At the HSE06 hybrid DFT level, Ga substituting for Cd in CsMg2Cd2As3 (space group Pmmm) (1 in 8) shows a calculated widest gap near the Fermi level of 0.756 eV and a calculated gap between filled and empty levels of 0.000 eV.
At the HSE06 hybrid DFT level, an Al-for-Ga substitution (Al<sub>Ga</sub>) in Ga<sub>2</sub>S<sub>2</sub>Se (space group I4<sub>1</sub>md) (1 out of 12) shows a calculated widest gap near the Fermi level of 3.514 eV and a calculated gap between filled and empty levels of 3.514 eV.
According to HISS, AsCoO<sub>4</sub> (space group Imma) has a calculated widest gap near the Fermi level of 5.312 eV and a calculated gap between filled and empty levels of 5.312 eV.
At the HSE06 hybrid DFT level, a Fe-for-Ga substitution (Fe<sub>Ga</sub>) (site 2 of 3) in As<sub>5</sub>Ga<sub>5</sub>InP (space group P2) (1 out of 10) (remark: doubtful: the run may have ended in a false, metastable or unconverged electronic or spin state) shows a calculated widest gap near the Fermi level of 0.755 eV, a calculated gap between filled and empty levels of 0.000 eV, a net spin moment of the cell of 3 μB and a largest spin moment on one atom of 3.280 μB.
At the HSE06 hybrid DFT level, a P-for-S substitution (P<sub>S</sub>) in AgHS (space group Ama2) (1 out of 8) shows a calculated widest gap near the Fermi level of 1.443 eV and a calculated gap between filled and empty levels of 0.000 eV.
At the HSE06 hybrid DFT level, BiCa<sub>2</sub>O<sub>6</sub>Sb (space group R-3) shows a calculated widest gap near the Fermi level of 3.759 eV and a calculated gap between filled and empty levels of 3.759 eV.
According to HSE06 hybrid DFT, a Br-for-O substitution (Br<sub>O</sub>) (site 1 of 3) in a sheet of AsO<sub>2</sub> (arsenic dioxide) (1 out of 16) has a calculated widest gap near the Fermi level of 2.295 eV, a calculated gap between filled and empty levels of 1.668 eV, a net spin moment of the cell of 1 μB and a largest spin moment on one atom of 0.407 μB.
At the rVV10 level, a Cl-for-O substitution (Cl<sub>O</sub>) (site 1 of 5) in CoC<sub>14</sub>N<sub>2</sub>H<sub>18</sub>O<sub>5</sub> (space group Pm) (1 out of 5) shows a calculated widest gap near the Fermi level of 1.017 eV and a calculated gap between filled and empty levels of 0.356 eV.
At the HSE06 hybrid DFT level, neutral interstitial La (La<sub>i</sub>) in Ba<sub>2</sub>La<sub>2</sub>O<sub>12</sub>W<sub>2</sub>Zn (space group R-3) (38-atom host supercell) shows a calculated widest gap near the Fermi level of 2.471 eV, a calculated gap between filled and empty levels of 1.129 eV, a net spin moment of the cell of 1 μB and a largest spin moment on one atom of 0.269 μB. As measured, undoped Ba2La2O12W2Zn (R-3) has a band gap of 3.75 eV (powder, diffuse reflectance).
At the HSE06 hybrid DFT level, a neutral Mg monovacancy (V<sub>Mg</sub>) in BaMgS<sub>4</sub>Si (space group P2<sub>1</sub>/m) (28-atom host supercell) shows a calculated widest gap near the Fermi level of 3.290 eV and a calculated gap between filled and empty levels of 3.290 eV.
According to HSE06+SOC, layered lithium niobite has a calculated widest gap near the Fermi level of 2.396 eV and a calculated gap between filled and empty levels of 2.396 eV.
According to M05-2X, O<sub>8</sub>ScSi<sub>2</sub>Ta (space group I-4) has a calculated widest gap near the Fermi level of 8.625 eV and a calculated gap between filled and empty levels of 8.625 eV.